- monoclinic TaNbMoSi₆ [P2, no. 3]: PBEsol density of states N(E) averaged over approximately E_F ± 0.2 eV 0.319 states/eV per atom
- sederholmite (NiSe), biaxially strained by +1% in the (0001) plane: PBEsol density of states N(E) averaged over approximately E_F ± 0.2 eV 0.662 states/eV per atom, ΔE vs. the undeformed cell 1.934 meV atom⁻¹, mean in-plane normal stress in the tension-positive convention 2.111 GPa
- monoclinic ordered Zr₀.₅Hf₀.₅Si [P2₁/m, no. 11], with the lattice vectors of ZrTiSi₂: PBE density of states N(E) averaged over approximately E_F ± 0.2 eV 0.226 states/eV per atom
- NbTe₂, sheet, isotropic in-plane strain of +1.2%: PBEsol+SOC density of states N(E) averaged over approximately E_F ± 0.2 eV 1.015 states/eV per atom
- IrCu2 [P-3m1], -4.5% biaxial strain in the (0001) plane, other dimensions held: PBEsol density of states N(E) averaged over approximately E_F ± 0.2 eV 0.538 states/eV per atom, ΔE vs. the undeformed cell 119.2 meV atom⁻¹
- hexagonal TaN [P6₃/mmc, no. 194], biaxially strained by -1% in the (11-20) plane: SCAN density of states N(E) averaged over approximately E_F ± 0.2 eV 0.148 states/eV per atom
- tetragonal BiNb₂Ge₂Sb [P4mm, no. 99]: PBEsol density of states N(E) averaged over approximately E_F ± 0.2 eV 0.284 states/eV per atom
- cubic TaMn₂Al [Fm-3m, no. 225]: WC density of states N(E) averaged over approximately E_F ± 0.2 eV 0.767 states/eV per atom, ⟨v_F⟩ 2.297 10⁵ m/s, spin polarization near the Fermi level -92.75 %, largest single-site spin moment (m_max) 1.106 μ_B
- orthorhombic FeB [Pnma, no. 62], biaxially strained by +2% in the (010) plane: LDA density of states N(E) averaged over approximately E_F ± 0.2 eV 0.782 states/eV per atom, spin polarization near the Fermi level -74.45 %, largest single-site spin moment (m_max) 1.159 μ_B [observed: unstrained FeB (Pnma): ordered moment 1.1 μB (for Fe, 4 K, magnetisation)]
- trigonal AuNiPdSn [P3m1, no. 156]: PBEsol density of states N(E) averaged over approximately E_F ± 0.2 eV 0.491 states/eV per atom
- Cu2ZrBi2 [P-3m1]: LDA density of states N(E) averaged over approximately E_F ± 0.2 eV 0.407 states/eV per atom
- monoclinic VWSi₄ [C2/m, no. 12]: PBEsol density of states N(E) averaged over approximately E_F ± 0.2 eV 0.334 states/eV per atom
- monoclinic ordered Hf₀.₅Ti₀.₅Si [P2₁/m, no. 11]: r²SCAN density of states N(E) averaged over approximately E_F ± 0.2 eV 0.255 states/eV per atom
- monoclinic Fe₂CoNiB₂ [Cm, no. 8]: PBE density of states N(E) averaged over approximately E_F ± 0.2 eV 0.909 states/eV per atom, spin polarization near the Fermi level -42.17 %, largest single-site spin moment (m_max) 1.999 μ_B
- orthorhombic MgCuPCl [Pmm2, no. 25], -0.75% uniaxial strain parallel to [100]: LAK density of states N(E) averaged over approximately E_F ± 0.2 eV 0.211 states/eV per atom, ⟨v_F⟩ 4.990 10⁵ m/s
- cubic Zn₂Ge [Fd-3m, no. 227]: rev-vdW-DF2 density of states N(E) averaged over approximately E_F ± 0.2 eV 0.317 states/eV per atom